Simulation summary

| Compound | Space group | Case | experiment | Method | Remark | Net moment [μB per atom] |
|---|---|---|---|---|---|---|
| cubic Al1 Cr1 Ni1 Ti1 | F-43m, No. 216 | - | - | PBEsol | - | 0.27 |
| HfMnAu4 | P4/mmm | at 8 GPa | - | vdW-DF | - | 0.66 |
| orthorhombic Cr1 In2 O8 Sb1 | Cmmm, No. 65 | - | - | PBEsol | - | 0.08 |
| orthorhombic Mn1 Ni4 Pt1 | Cmmm, No. 65 | under uniaxial strain of +0.75% in the [100] direction | - | r2SCAN+rVV10 | - | 1.17 |
| rhombohedral Ni1 O6 Sc2 Si1 | R-3, No. 148 | - | - | TASK | - | 0.20 |
| TiAl3-type VPt3 | - | under uniaxial strain of +0.75% in the [110] direction | unstrained VPt3 (I4/mmm): saturation moment per atom = 0.025 μB (4.2 K, high-field magnetization to 150 kOe) | PBEsol | - | 0.11 |
| monoclinic Gd2 O7 Si2 | C2/m, No. 12 | (100) biaxial strain, ε = +0.75% | - | r2SCAN | - | 1.27 |
| orthorhombic Al3 Fe5 Mn1 | Fmm2, No. 42 | - | - | PBEsol+SOC | doubtful | 0.16 |
| hexagonal Fe1 Ni1 P1 | P-62m, No. 189 | under +5.4% shear between [11-20] and [0001] | - | AM05+SOC | - | 0.42 |
| tetragonal Ca1 Eu2 Ga1 Zn2 | I4mm, No. 107 | - | - | r2SCAN | - | 2.38 |
| CsOsF6 | R-3m | +2.4% shear strain between [1-100] and [11-20] | - | PBEsol+SOC | - | 0.35 |
| monoclinic Cl3 Cu1 | C2/m, No. 12 | - | - | PBEsol+D3(BJ) | - | 0.00 |
| tetragonal Al2 Co3 Cu1 | P4mm, No. 99 | (001) biaxial strain, ε = +1.5% | - | PBEsol+SOC | - | 0.41 |
| hexagonal FeGe | - | under uniaxial strain of -1.2% in the [1-100] direction | unstrained FeGe (cubic B20, P213): saturation moment per atom = 0.5 μB | WC | - | 0.69 |
| Fe6AlGe | P4/mmm | - | - | HSE06 | - | 2.14 |
| monoclinic Ba2 O9 V3 | P21, No. 4 | +2.25% strain along [001], no Poisson relaxation | - | HSEsol | - | 0.07 |
| cubic Ba2 Mn1 O6 Zr1 | Fm-3m, No. 225 | - | - | PBEsol | not the ground state | 0.30 |
| rhombohedral Cu2 Ir2 Ni1 | R-3m, No. 166 | using the Ir2Cu2Pd cell parameters | - | r2SCAN | - | 0.12 |
| tetragonal Co1 Cu4 Ni1 | P4/mmm, No. 123 | - | - | TM | - | 0.27 |
| cubic perovskite BaFeO3 | - | (111) biaxial strain, ε = +2.4% | unstrained BaFeO3 (cubic perovskite, Pm-3m): saturation moment per atom = 0.7 μB (powder, in a saturating field, magnetisation) | r2SCAN+SOC | - | 0.80 |
| L12 CrPd3 | Pm-3m, No. 221 | - | - | WC | not the ground state | 0.69 |
| TiO3 | P6322 | on the lattice of IrO3 | - | r2SCAN | - | 0.50 |
| IrPdO4 | Cmmm | - | - | AM05 | - | 0.00 |
| tetragonal Co2 Rh1 Ti3 | P4/mmm, No. 123 | - | - | PBEsol+SOC | doubtful | 0.13 |